cubic Al2BeS4 in Fd-3m by r²SCAN -> electronic contribution to the dielectric constant from r2SCAN 5.71
rhombohedral Sb4Sn2Te5 in R-3m by GGA-PBE -> total magnetic moment per atom 0.00 Bohr magnetons per atom
rhombohedral BaF6Pb in R-3m by r²SCAN -> electronic contribution to the dielectric constant from r2SCAN 2.50
Heusler MnNi2Sb by GGA-PBEsol -> E_f -0.08 eV per atom
orthorhombic EuIrSb in Pnma by r²SCAN -> E_f -0.81 eV per atom
Ti2VIn in P42/mmc by GGA-PBE -> volumetric mass density 6.25 g/cm³, ΔE vs. competing phases 91 meV per atom, atomisation energy per atom 4.58 eV per atom, density of states at the Fermi level 1.35 per eV per atom
tetragonal Br6Cs2CuIn in I4/mmm by HSEsol -> calculated E_g 1.29 eV
cubic CoGeMnNi in F-43m by r²SCAN -> total magnetic moment per atom 1.49 Bohr magnetons per atom; vs experiment: CoGeMnNi (alloy, Fm-3m): saturation moment per atom = 1.025 μB (5 K, magnetisation isotherm to 50 kOe)
cubic CeCs2F6Na in Fm-3m by harmonic phonons (r2SCAN+U, with PBEsol+U's Born charges) -> minimum Γ-point optical phonon frequency using r2SCAN with a Hubbard U correction (imaginary modes negative) 51 cm^-1, r2SCAN+U wavenumber of the highest optical mode at Γ excluding the non-analytical term 458 cm^-1, lowest phonon frequency at cell-doubling wave vectors (r2SCAN+U, negative if imaginary) 43 cm^-1, wavenumber of the largest imaginary mode at the r²SCAN+U level (written as negative, 0 if absent) 0 cm^-1, upper limit of the r²SCAN+U phonon spectrum 458 cm^-1, r²SCAN+U mean phonon frequency ⟨ω⟩ 165 cm^-1
rhombohedral As3HgSi5Tl in R3m by r2SCAN+rVV10 -> bulk elastic modulus 28 GPa
orthorhombic BaBrN2V in C222_1 by r2SCAN+rVV10 -> V/N 19.7 Å³ per atom
tetragonal Cu3PS4 in I-42m by r²SCAN -> shear modulus G 37.5 GPa, elastic modulus 98.5 GPa
orthorhombic B2Be2Ni in Pmmn by GGA-PBE -> V/N 8.4 Å³ per atom
cubic P2Si by HSE -> calculated E_g 0.00 eV; vs experiment: P2Si (Pnma): optical gap = 2.06 eV (5.5 K, A-exciton photoluminescence)
CsMnFeS3 in C2221 by r²SCAN -> largest local moment 3.59 μB, saturation magnetisation μ_0M_s 0.00 T
hexagonal GaIn2Ni3 in P6/mmm by r²SCAN -> volumetric mass density 8.18 g/cm³, ΔE vs. competing phases 46 meV per atom, atomisation energy per atom 3.84 eV per atom, density of states at the Fermi level 0.37 per eV per atom
triclinic AgCs2F11Sb in P1 by r²SCAN -> V/N 18.3 Å³ per atom
monoclinic CrO6SrTe in Cc by r2SCAN+U -> E_f -2.09 eV per atom
Pd3Bi2S2 in R-3m by r²SCAN -> volumetric mass density 9.09 g/cm³, ΔE vs. competing phases 66 meV per atom, atomisation energy per atom 3.58 eV per atom, density of states at the Fermi level 0.42 per eV per atom
hexagonal BBeW in P-6m2, treated as non-magnetic by GGA-PBE -> volumetric mass density 12.06 g/cm³, atomisation energy per atom 6.41 eV per atom, density of states at the Fermi level 0.26 per eV per atom
RbCuMn3S4 in P2/m by r²SCAN -> total magnetic moment per atom 0.00 Bohr magnetons per atom
orthorhombic LaO3Sc by DD-r2SCANH with spin-orbit coupling -> DD-r2SCANH minimum direct gap minus fundamental gap 0.00 eV
monoclinic CrMnS2 in C2/m by r2SCAN+rVV10 -> V/N 16.8 Å³ per atom
LuRhF8 in Cccm by r²SCAN -> V/N 14.8 Å³ per atom